When rock-salt MgS (space group Fm-3m) is calculated with PBEsol, the unit-cell edge length a is 5.183 Å. When it is measured, a = 5.21 Å (powder, X-ray diffraction). We ran RPBE on tetragonal Mo$_5$Si$_3$ (space group I4/mcm, #140) and found that its unit-cell edge length a is 9.726 Å and its unit-cell parameter c is 4.940 Å. In experiments on it, a = 9.648, c = 4.91 Å (W5Si3 type). When hexagonal CrH (space group P63/mmc) is calculated with RPBE, the unit-cell edge length a is 2.690 Å and the unit-cell parameter c is 4.371 Å. Experimentally, it has a = 2.727 Å (hcp). We ran vdW-DF2 on Ba2 In1 Se5 Y1 (space group Cmc2$_1$, #36) and found that its unit-cell edge length a is 4.399 Å, its b is 19.563 Å and its unit-cell parameter c is 13.794 Å. In experiments on it, a = 4.252, b = 18.74, c = 13.271 Å (153 K, diffraction, on the paper's own axes). When Rh3 Th1 (space group Pm$\bar{3}$m, #221) is calculated with r²SCAN-L, the unit-cell edge length a is 4.134 Å. Experimentally, it has a = 4.139 Å (Cu3Au type). We ran AM05 on Ni5 Pr1 (space group P6/mmm, #191) and found that its unit-cell edge length a is 4.900 Å and its unit-cell parameter c is 3.911 Å. In experiments on it, a = 4.957 Å. We ran r²SCAN0 on F4 Gd1 Li1 (space group I4$_1$/a, #88) and found that its unit-cell edge length a is 5.182 Å and its unit-cell parameter c is 10.942 Å. When tetragonal USi$_2$ is calculated with BEEF-vdW, the unit-cell edge length a is 3.928 Å and the unit-cell parameter c is 14.202 Å. When USi2 (I41/amd) is measured, a = 3.98 Å (X-ray diffraction). When Na2 S6 Sn2 Zn1 (space group Fdd2, #43) is calculated with revPBE+D3, the unit-cell edge length a is 12.914 Å, the b is 23.168 Å and the unit-cell parameter c is 7.153 Å. In the lab, it shows a = 12.951, b = 23.58, c = 7.285 Å (293 K, diffraction, on the paper's own axes). When CrB-type HfPt is calculated with r²SCAN+D4, the unit-cell edge length a is 3.371 Å, the b is 10.302 Å and the unit-cell parameter c is 4.273 Å. When long-period superstructure ε-Cu$_3$Sn is calculated with optB88-vdW, the unit-cell edge length a is 5.581 Å, the b is 49.043 Å and the unit-cell parameter c is 4.293 Å. When it is measured, a = 5.519, b = 47.768, c = 4.332 Å (293 K, diffraction, on the paper's own axes). We ran OFR2 on Na1 P2 S6 Sm1 (space group P2$_1$/c, #14) and found that its unit-cell edge length a is 11.589 Å, its b is 7.299 Å, its unit-cell parameter c is 10.999 Å and its β is 111.81 °. When Te3 Y1 (space group Cmcm, #63) is calculated with PBEsol, the unit-cell edge length a is 4.220 Å, the b is 25.425 Å and the unit-cell parameter c is 4.344 Å. When delta-NaAsSe$_2$ is calculated with RPBE, the unit-cell edge length a is 6.064 Å, the b is 26.311 Å and the unit-cell parameter c is 12.569 Å. When it is measured, a = 5.83, b = 24.27, c = 11.82 Å (diffraction, on the paper's own axes). We ran r²SCAN+D3 on Sc5 Sn3 (space group P6$_3$/mcm, #193) and found that its unit-cell edge length a is 8.379 Å and its unit-cell parameter c is 6.047 Å. Measurements on it find a = 8.35, c = 6.055 Å (diffraction). When rocksalt BaO is calculated with optB88-vdW, the unit-cell edge length a is 5.541 Å. In experiments on it, a = 5.53 Å (rock salt). When rhombohedral Cs$_4$PbBr$_6$ is calculated with HSEsol, the unit-cell edge length a is 13.635 Å and the unit-cell parameter c is 17.169 Å. As measured, it has a = 13.73, c = 17.32 Å (diffraction). When Ge1 P4 Rb4 Se12 (space group Pca2$_1$, #29) is calculated with rVV10, the unit-cell edge length a is 14.239 Å, the b is 7.268 Å and the unit-cell parameter c is 24.499 Å. When it is measured, a = 14.188, b = 7.357, c = 24.291 Å (293 K, diffraction, on the paper's own axes). When antifluorite Na$_2$Se is calculated with rev-vdW-DF2, the unit-cell edge length a is 6.803 Å. As measured, it has a = 6.81 Å (fluorite, X-ray diffraction). We ran r²SCAN+rVV10 on beta-FeSe (space group P4/nmm, #129) and found that its unit-cell edge length a is 3.910 Å and its unit-cell parameter c is 5.496 Å. Measurements on it find a = 3.772, c = 5.522 Å (293 K, diffraction). When H1 Pd1 (space group Fm$\bar{3}$m, #225) is calculated with BLYP, the unit-cell edge length a is 4.216 Å. Experiment gives it a = 4.095 Å (powder, 100 K, X-ray diffraction). We ran BEEF-vdW on AlV4S8 (space group F-43m) and found that its unit-cell edge length a is 9.755 Å. Experimentally, it has a = 9.656 Å (X-ray powder diffraction). We ran PBE on zircon-type HoVO$_4$ and found that its unit-cell edge length a is 7.163 Å and its unit-cell parameter c is 6.288 Å. As measured, it has a = 7.121, c = 6.293 Å (diffraction). When L21 Ru$_2$MnGa is calculated with HSE06+D3, the unit-cell edge length a is 5.908 Å. Measurements on Ru2MnGa (Fm-3m) find a = 5.992 Å (L21, 298 K).